Simulation summary

LiCu2Sb (I4/mmm)
functional: r²SCAN
net moment: 0.00 μB per atom

cubic spinel Zn2GeO4
functional: DD-RSH-CAM with spin-orbit coupling
computed excess of the least direct gap over the band gap by DD-RSH-CAM: 0.00 eV

Li3N (Pm-3m)
functional: r²SCAN
energy of formation: -0.44 eV per atom
expt.: Li3N (P6/mmm): formation enthalpy = -164.6 kJ/mol, or -0.4265 eV/atom (298 K)

Zn2HgRb2GeTe6 (C2/c)
functional: r2SCAN+rVV10
energy of formation: -0.59 eV per atom

Cd4MgCeSr3LiAs7 (R3m)
functional: GGA-PBEsol
shear modulus: 33 GPa
Young's modulus: 82 GPa

Ta3C2S (R3m)
functional: r²SCAN
energy of formation: -0.76 eV per atom

In4Hg2O2S5Cl2 (Pm)
functional: r2SCAN+rVV10
energy of formation: -0.98 eV per atom

CdMgGe2P4 (I-4)
functional: r²SCAN
volume: 22.2 Å³ per atom

CuBiBaSe3 (Pnma)
functional: r²SCAN
density: 6.62 g/cm³
energy above competing phases: 9 meV/atom
cohesive energy: 3.66 eV/atom

YIn2S4 (Imma)
functional: r2SCAN+rVV10
net moment: 0.00 μB per atom

Sc3Cu3Sb4 (I-43d)
functional: r²SCAN
electronic permittivity: 29.59
lowest optical vibration at Γ: 83 cm⁻¹
highest vibration at Γ, with the longitudinal shift: 238 cm⁻¹

Sc3LuSe4 (Pm-3m)
functional: r²SCAN
volume: 20.9 Å³ per atom

Nb6AlSn (Pm-3)
functional: GGA-PBEsol
bulk modulus: 172 GPa

Co2V3SiO (Fd-3m)
functional: r²SCAN
energy of formation: -0.94 eV per atom

Ga3Mo2Ta7(103) surface (P42/mmc)
functional: r²SCAN
surface energy: 2.43 J/m²

rutile GeO2 (P42/mnm)
functional: r²SCAN
net moment: 0.00 μB per atom

SrGe3Si4 (R-3m)
functional: r2SCAN, with independent particles
film's extinction coefficient k at 365 nm: 2.36
film's refractive index n at 365 nm: 4.29

LiWOF4 (P4/n), temperature: 300
functional: Boltzmann equation in r2SCAN+U
mean width of the phonons, as a share of their frequency, in r2SCAN+U at 300 K: 4.5 %
share of the lattice thermal conductivity that is tunnelling between modes at 300 K by the Boltzmann equation in r2SCAN+U: 14.84 %

SnHfC6 (P63mc)
functional: r²SCAN
density: 4.12 g/cm³
energy above competing phases: 1083 meV/atom
cohesive energy: 6.10 eV/atom

6R-CaGe2 (R-3m)
functional: G0W0@r2SCAN
lifetime of electrons at 2 eV by G0W0: 9.0 fs
inelastic mean free path of electrons at 2 eV by G0W0: 3.2 nm
inelastic mean free path of electrons at 5 eV by G0W0: 0.8 nm
lifetime of holes at 2 eV by G0W0: 12.6 fs
inelastic mean free path of holes at 2 eV by G0W0: 5.7 nm

Al3Tc3Hf2Sc4(001) surface (P4/mmm)
functional: r²SCAN
surface energy: 1.41 J/m²

gamma-SeO2
functional: HSE
computed band gap: 5.12 eV

Tb4Ti3O12 (P-1)
functional: r²SCAN
bulk modulus: 190 GPa

Rb2Cu2TiS4 (P42/mcm)
functional: HSE
computed band gap: 2.62 eV
expt.: band gap = 2.19 eV (optical absorption)

W2RuB6 (Cmcm)
functional: r²SCAN
shear modulus: 259 GPa
Young's modulus: 611 GPa

Tl2Sb2O9P2 (P-1)
functional: G0W0@r2SCAN (with r2SCAN's spin-orbit coupling added)
computed least direct gap by G0W0 with spin-orbit coupling: 4.79 eV
computed excess of the least direct gap over the band gap by G0W0 with spin-orbit coupling: 0.00 eV

MgLa2O4 (Cmce)
functional: r²SCAN
net moment: 0.00 μB per atom

Ca2C3 (I-43d)
functional: r²SCAN
volume: 15.1 Å³ per atom

SiTe2 (I-42d)
functional: G0W0@r2SCAN (with r2SCAN's spin-orbit coupling added)
computed least direct gap by G0W0 with spin-orbit coupling: 2.47 eV
computed excess of the least direct gap over the band gap by G0W0 with spin-orbit coupling: 0.50 eV

Nb3MgO8 (P2), spin-restricted
functional: r²SCAN
energy of formation: -2.91 eV per atom

Si3Se (Cmcm)
functional: r2SCANh
volume: 22.6 Å³ per atom

MgBe25Te26 (P3)
functional: r²SCAN
volume: 23.0 Å³ per atom